{"compound": "Sr4ScNbO8 (strontium scandium niobium oxide)", "space_group": "C2/m", "method": "PET-OMAD-S (machine-learned potential)", "cell volume per atom [Å³ per atom]": 14.5}
{"compound": "Ga3AlSb4 (gallium aluminum antimonide)", "space_group": "Amm2", "system": "at 1.5 GPa", "method": "DFT-PBEsol", "cell volume per atom [Å³ per atom]": 28.0}
{"compound": "ScAlGeO", "space_group": "R-3m", "method": "MACE-MPA-0 (machine-learned potential)", "remark": "doubtful: it relaxed to a cell whose proportions differ from the given one's by over 8%", "cell volume per atom [Å³ per atom]": 16.5}
{"compound": "PbCrO2 (lead chromium oxide)", "space_group": "P4/mmm", "method": "PET-OMat-S (machine-learned potential)", "cell volume per atom [Å³ per atom]": 15.0}
{"compound": "YPbPS", "space_group": "P4/mmm", "system": "ε_biax = -1.2% in the (001) plane", "method": "DFT-PBE", "cell volume per atom [Å³ per atom]": 24.1}
{"compound": "Cs2LiIrC6N6", "space_group": "Fm-3m", "system": "ε_biax = +1.2% in the (001) plane", "method": "MACE-MPA-0 (machine-learned potential)", "cell volume per atom [Å³ per atom]": 20.1, "measured": "unstrained Cs2LiIrC6N6 (Fm-3m): volume = 19.25 Å³/atom (diffraction)"}
{"compound": "InSn intermetallic", "space_group": "Cmme", "system": "at 0.5 GPa", "method": "rev-vdW-DF2", "cell volume per atom [Å³ per atom]": 28.3}
{"compound": "HgZn3S4 (mercury zinc sulfide)", "space_group": "P3m1", "system": "ε_biax = +1% in the (10-10) plane", "method": "DFT-PBEsol", "cell volume per atom [Å³ per atom]": 20.9}
{"compound": "CrNbCN", "space_group": "R3m", "method": "DFT-PBE", "cell volume per atom [Å³ per atom]": 10.1}
{"compound": "HfTi2CN2", "space_group": "P3m1", "method": "PET-OMat-S (machine-learned potential)", "cell volume per atom [Å³ per atom]": 10.6}
{"compound": "Ge3SiO8", "space_group": "C2/m", "method": "PET-OMat-S (machine-learned potential)", "cell volume per atom [Å³ per atom]": 9.3}
{"compound": "Zn2HfSnO6 (zinc hafnium tin oxide)", "space_group": "R3", "system": "ε_biax = +1% in the (0001) plane", "method": "MACE-MPA-0 (machine-learned potential)", "cell volume per atom [Å³ per atom]": 12.1}